Simulation summary

According to DFT (PBEsol), CdCsClBr2 (#11) (remark: without LO-TO splitting) has a top optical phonon of 250 cm-1. At the MACE-MPA-0 (machine-learned potential) level, Ga2Zr3Sc (#115) (remark: without LO-TO splitting) shows a top optical phonon of 215 cm-1. According to rVV10, Mo3S5Te (P31m) (remark: without LO-TO splitting) has a top optical phonon of 393 cm-1. At the r2SCAN+D4 level, SrBa4O5 (#87) (strained +3.38% in shear between [110] and [001]) (remark: without LO-TO splitting) shows a top optical phonon of 311 cm-1. At the Stillinger-Weber (force field) level, Zn2Cd2S3Te (#160) (biaxially strained by -2% in the (0001) plane) (remark: without LO-TO splitting) shows a top optical phonon of 447 cm-1. At the PET-MAD-S 1.6 (machine-learned potential) level, GaAlFe6Si4 (#139) (under uniaxial strain of +3% in the [001] direction) (remark: without LO-TO splitting) shows a top optical phonon of 425 cm-1. At the r2SCAN meta-GGA level, BeCuGaSe3 (Cm) (remark: without LO-TO splitting) shows a top optical phonon of 509 cm-1. At the r2SCAN meta-GGA level, Ni2NbCd (#123) (cell parameters taken from CdNbPt2) (remark: without LO-TO splitting) shows a top optical phonon of 195 cm-1. At the PET-OMat-S (machine-learned potential) level, Zn2SnPbSb4 (I-4) (at 3 GPa) (remark: without LO-TO splitting) shows a top optical phonon of 212 cm-1. According to DFT (PBEsol), Li4NiZn3 (P4/mmm) (remark: without LO-TO splitting) has a top optical phonon of 467 cm-1. According to PET-OMAD-S (machine-learned potential), chalcopyrite cadmium germanium arsenide (#122) (remark: without LO-TO splitting) has a top optical phonon of 256 cm-1. Experimentally, CdGeAs2 (I-42d) has a highest zone-centre phonon of 274 cm⁻¹ (at room temperature, by Raman scattering, on a slice of an ingot). According to DFT-LDA, AgSn2Te3 (Immm) (+2% uniaxial strain along [010]) (remark: without LO-TO splitting) has a top optical phonon of 125 cm-1. According to PET-OMat-S (machine-learned potential), CsI (P63/mmc) (remark: without LO-TO splitting) has a top optical phonon of 65 cm-1. When CsI (Pm-3m) is measured, the highest zone-centre phonon is 63.71 cm⁻¹ (measured phonon dispersion). According to SevenNet-l3i5 (machine-learned potential), tau-manganese aluminum (remark: without LO-TO splitting) has a top optical phonon of 318 cm-1. According to rVV10, PtZrS3Te (#156) (biaxially strained by +0.5% in the (0001) plane) (remark: without LO-TO splitting) has a top optical phonon of 299 cm-1. According to DFT (PBEsol), A15 AuTa3 (#223) (biaxially strained by -1% in the (001) plane) (remark: without LO-TO splitting) has a top optical phonon of 213 cm-1.